DFT results

1. orthorhombic La2IrGa [Amm2, No. 38]: r2SCAN+rVV10 shear modulus 16 GPa, Young's modulus 43 GPa
2. tetragonal CeC2(110) surface: r2SCAN+rVV10 work function 2.49 eV [experimental value: CeC2 (I4/mmm): work function = 2.49 eV]
3. orthorhombic Sr2Pd3Sb2As(001) surface [Immm, No. 71]: RPBE adsorption energy of OH by RPBE -1.16 eV
4. D019 Fe3Ga [P6_3/mmc, No. 194]: DFT (PBEsol) volume 11.5 Å³ per atom [experimental value: Fe3Ga (Pm-3m): volume = 12.45 Å³/atom (diffraction)]
5. tetragonal Fe3GaAl2 [P4/mmm, No. 123]: r2SCAN meta-GGA largest atomic moment 2.53 μB, magnetisation 0.00 T, size of the spin polarisation at Fermi level 0.00 %, lead of parallel spins over the best other order -123 meV per magnetic atom
6. trigonal Ti3Cu4Al2(01-12) surface [P-3m1, No. 164]: r2SCAN meta-GGA surface energy 2.01 J/m²
7. trigonal NaNi2Se2 [P-3m1, No. 164], spin-unpolarized: r2SCAN meta-GGA shear modulus 26.5 GPa, Young's modulus 69.1 GPa
8. tetragonal Cs3Cu2Br6 [I4/mmm, No. 139]: r2SCAN meta-GGA density 4.38 g/cm³, energy above competing phases 24 meV/atom, cohesive energy 2.92 eV/atom, states at Fermi level 0.13 per eV per atom
9. monoclinic TiTe3 [P2_1/m, No. 11]: rev-vdW-DF2 net magnetic moment 0.00 μB per atom
10. Ba6In7O16 [I-43d]: r2SCAN meta-GGA formation energy -2.18 eV per atom
11. Fe13Co3 [P4/mmm], (110) surface: r2SCAN meta-GGA adsorption energy of O by r2SCAN -1.18 eV
12. Cr4Al [I4/mmm]: r2SCAN meta-GGA bulk modulus 111 GPa
13. orthorhombic BaGa2Se4 [Cccm, No. 66]: r2SCAN+rVV10 binding energy of a hydrogen-like donor 72.6 meV, orbital radius of a hydrogen-like donor 11.3 Å, static permittivity that screens a point charge 9.0
14. rhombohedral PrInTe2 [R-3m, No. 166]: HSE06 hybrid DFT (remark: without spin-orbit coupling) complexity factor of the holes in HSE06 0.9, hole mass in HSE06, in the lightest direction 0.14 mₑ, hole mass in HSE06, in the heaviest direction 0.16 mₑ, least vertical distance from the holes' band to the next, near its edge, in HSE06 1.75 eV, assured complexity factor of the holes in HSE06 0.9, assured density-of-states mass of the holes in HSE06 0.15 mₑ
15. smithsonite (ZnCO3): HSE06 hybrid DFT theoretical band gap 5.80 eV
16. NiTi4V7O28 [R3]: r2SCAN meta-GGA formation energy -2.52 eV per atom
17. T′-phase La2CuO4: r2SCAN+rVV10 net magnetic moment 0.00 μB per atom
18. β-Ga2O3, Ni_Ga defect: r2SCAN, against HSE06's band edges defect's donor level, below the conduction-band bottom 2.56 eV, defect's acceptor level, above the valence-band top 2.27 eV, defect's deepest level, from the nearer band edge 1.91 eV, peak of the defect's emission 1.41 eV, defect's classical barrier to capture 0.58 eV
19. cubic Pr12Ni6Bi [Im-3, No. 204]: r2SCAN+rVV10 density 7.24 g/cm³, energy above competing phases 3 meV/atom, states at Fermi level 1.06 per eV per atom
20. monoclinic Ag(SO2)(AsF6) [P2_1/c, No. 14]: r2SCAN meta-GGA electronic permittivity by r2SCAN 2.35
21. Ru2BeGe [Fm-3m]: r2SCAN meta-GGA density 9.70 g/cm³, energy above competing phases 45 meV/atom, cohesive energy 5.34 eV/atom, states at Fermi level 0.71 per eV per atom
22. monoclinic Cu2Mn3O8 [C2/m, No. 12]: r2SCAN+U bulk modulus 160 GPa
23. BaBi2O4 [C2/m]: evGW0 from r2SCAN least direct gap by evGW0 4.92 eV
24. AlB2-type ScB2: r2SCAN meta-GGA volume 10.1 Å³ per atom [experimental value: volume = 10.08 Å³/atom (diffraction)]